{"compound": "intermetallic ZrRuNiZn", "space_group": "Pmmm, no. 47", "method": "PET-OMat-S (machine-learned potential)", "remark": "without LO-TO splitting", "highest phonon wavenumber at q = 0 (without LO–TO splitting) [cm^-1]": 233}
{"compound": "BaMgAg₂V₂O₈", "space_group": "P3̄, no. 147", "system": "+0.75% uniaxial strain parallel to [11̄00]", "method": "PET-OMAD-S (machine-learned potential)", "mean atomic volume [Å³/atom]": 13.4}
{"compound": "barium strontium tantalum oxide (Ba₃SrTa₂O₉)", "space_group": "P6₃/m, no. 176", "method": "DFT (r2SCAN)", "mean atomic volume [Å³/atom]": 16.5, "observed": "volume 16.35 Å³/atom (diffraction)"}
{"compound": "AlBNP", "space_group": "Pmc2₁, no. 26", "system": "biaxially strained by +3% in the (001) plane", "method": "LMBJ", "calculated smallest direct gap [eV]": 1.253}
{"compound": "GaTaO4", "space_group": "Cmmm", "method": "DFT-PBEsol", "calculated smallest direct gap [eV]": 2.011}
{"compound": "ZrTi4VN6", "space_group": "R3", "method": "optB86b-vdW", "remark": "doubtful: it includes the strain energy of another functional's geometry", "ΔH_f [eV/atom]": -1.73}
{"compound": "Rb₂ZrBr₅I", "space_group": "I4mm, no. 107", "method": "PET-MAD-S 1.6 (machine-learned potential)", "frequency of the lowest Γ-point optical mode (negative values denote imaginary frequencies) [cm^-1]": -26.25}
{"compound": "intermetallic WRu", "space_group": "R3, no. 146", "method": "PET-MAD-S 1.6 (machine-learned potential)", "mean atomic volume [Å³/atom]": 15.0}
{"compound": "TaSn₃S₅Te₃", "space_group": "Pm, no. 6", "method": "hybrid DFT (HSE06)", "calculated electronic band gap [eV]": 0.00}
{"compound": "InAl5As4Bi2", "space_group": "P3m1", "method": "DFT-PBEsol", "K_0 [GPa]": 56}
{"compound": "Cu₂GeS₃", "space_group": "P31m, no. 157", "method": "SOGGA", "calculated electronic band gap [eV]": 0.00, "observed": "Cu2GeS3 (Cc): band gap 1.65 eV (powder, 295 K, quantum-efficiency edge)"}
{"compound": "CsBa₂O₆I", "space_group": "R3, no. 146", "method": "SevenNet-0 (machine-learned potential)", "second-order elastic constant C44 [GPa]": 14.65, "largest normal-mode wavenumber at the simulation cell's Brillouin-zone center [cm^-1]": 651.4, "Poisson's ratio (Voigt–Reuss–Hill average)": 0.323, "longitudinal wave velocity of the polycrystalline aggregate [km s⁻¹]": 3.764, "v_t (polycrystal) [km s⁻¹]": 1.923, "Debye temperature Θ_D from the average sound velocity [K]": 231.7}
{"compound": "RbLaO2", "space_group": "R-3m", "method": "PET-OMAD-S (machine-learned potential)", "second-order elastic constant C44 [GPa]": 36.94, "Poisson's ratio (Voigt–Reuss–Hill average)": 0.224, "longitudinal wave velocity of the polycrystalline aggregate [km s⁻¹]": 5.518, "v_t (polycrystal) [km s⁻¹]": 3.292, "Debye temperature Θ_D from the average sound velocity [K]": 405.1}
{"compound": "KNaTl2I4", "space_group": "P2/m", "method": "G0W0+BSE", "refractive index at λ = 589 nm from the Bethe–Salpeter equation": 2.198}
{"compound": "intermetallic ZrHfMo", "space_group": "P3m1, no. 156", "method": "PET-OMAD-S (machine-learned potential)", "modulus of rigidity (Hill average) [GPa]": 32.81, "Young's modulus (Voigt–Reuss–Hill average) [GPa]": 90.38, "second-order elastic constant C11 [GPa]": 170.8, "second-order elastic constant C12 [GPa]": 132.1, "second-order elastic constant C13 [GPa]": 90.72, "second-order elastic constant C33 [GPa]": 152.5}
{"compound": "CuGeF6", "space_group": "P-1", "system": "-1.5% biaxial strain in the (001) plane", "method": "hybrid DFT (HSE06)", "net magnetization [μ_B/atom]": 0.12}
{"compound": "CdBePH", "space_group": "P3m1, no. 156", "method": "hybrid DFT (HSE06)", "calculated electronic band gap [eV]": 0.00}
{"compound": "strontium calcium indium nitride (Sr₂CaInN)", "space_group": "P4/mmm, no. 123", "method": "DFT (r2SCAN)", "density of electronic states g(E) within roughly 0.2 eV on either side of the Fermi level [states/eV per atom]": 0.831, "free-carrier plasma energy averaged over all directions [eV]": 3.023, "bare in-plane plasma frequency ω_p,ab [eV]": 2.852, "c-axis Drude plasma frequency [eV]": 3.338, "ρ_0λ averaged over transport directions [10⁻¹⁶ Ω m²]": 19.67, "in-plane ρ_0 × λ (⊥ c) [10⁻¹⁶ Ω m²]": 21.33}
{"compound": "intermetallic ZrCoNiZn", "space_group": "F4̄3m, no. 216", "system": "uniaxial [111] strain of +1%, laterally clamped", "method": "PET-OMat-S (machine-learned potential)", "remark": "without LO-TO splitting", "highest phonon wavenumber at q = 0 (without LO–TO splitting) [cm^-1]": 219}
{"compound": "CsK4F5", "space_group": "C2/m", "method": "r2SCAN50+SOC", "calculated electronic band gap [eV]": 11.42}
{"compound": "intermetallic InZn", "space_group": "Fd3̄m, no. 227", "method": "TM", "density of electronic states g(E) within roughly 0.2 eV on either side of the Fermi level [states/eV per atom]": 0.358}
{"compound": "sodium cobalt tin oxide (Na₂CoSnO₄)", "space_group": "P2/m, no. 10", "method": "MACE-MPA-0 (machine-learned potential)", "modulus of rigidity (Hill average) [GPa]": 52.11, "Young's modulus (Voigt–Reuss–Hill average) [GPa]": 131.7, "Poisson's ratio (Voigt–Reuss–Hill average)": 0.263, "longitudinal wave velocity of the polycrystalline aggregate [km s⁻¹]": 5.707, "v_t (polycrystal) [km s⁻¹]": 3.235, "Debye temperature Θ_D from the average sound velocity [K]": 467.9}
{"compound": "intermetallic ReRh₂", "space_group": "Immm, no. 71", "method": "PET-OMat-S (machine-learned potential)", "K_0 [GPa]": 285}
{"compound": "scandium aluminum nitride (ScAl₃N₄)", "space_group": "Amm2, no. 38", "method": "DFT-PBEsol", "calculated smallest direct gap [eV]": 3.128}
{"compound": "strontium lead sulfide (Sr₄PbS₅)", "space_group": "I4/mmm, no. 139", "method": "DFT (r2SCAN)", "mean atomic volume [Å³/atom]": 27.4}
{"compound": "Sc₂Hf₂O₅Se₂", "space_group": "I4/mmm, no. 139", "method": "MACE-MPA-0 (machine-learned potential)", "frequency of the lowest Γ-point optical mode (negative values denote imaginary frequencies) [cm^-1]": 46.81}
{"compound": "intermetallic MnPb₂", "space_group": "I4/mcm, no. 140", "method": "PET-OMat-S (machine-learned potential)", "remark": "not the ground state", "mean atomic volume [Å³/atom]": 24.0}
{"compound": "hafnium molybdenum nitride (HfMoN₂)", "space_group": "P6̄m2, no. 187", "method": "PET-MAD-S 1.6 (machine-learned potential)", "mean atomic volume [Å³/atom]": 12.6}
{"compound": "barium tin nitride (BaSnN₂)", "space_group": "I4̄2d, no. 122", "method": "PBEsol+D3(BJ)-ATM", "K_0 [GPa]": 93}
{"compound": "Pb3HgSeTe3", "space_group": "Amm2", "method": "SCAN", "mean atomic volume [Å³/atom]": 33.4}
{"compound": "iridium platinum nickel germanide (IrPtNi₂Ge₂)", "space_group": "P4mm, no. 99", "method": "DFT (LDA)", "density of electronic states g(E) within roughly 0.2 eV on either side of the Fermi level [states/eV per atom]": 0.473}
{"compound": "platinum telluride (PtTe)", "space_group": "R3̄m, no. 166", "system": "biaxially strained by -1.6% in the (0001) plane", "method": "HISS", "density of electronic states g(E) within roughly 0.2 eV on either side of the Fermi level [states/eV per atom]": 0.372, "mean Fermi speed [10⁵ m/s]": 9.666}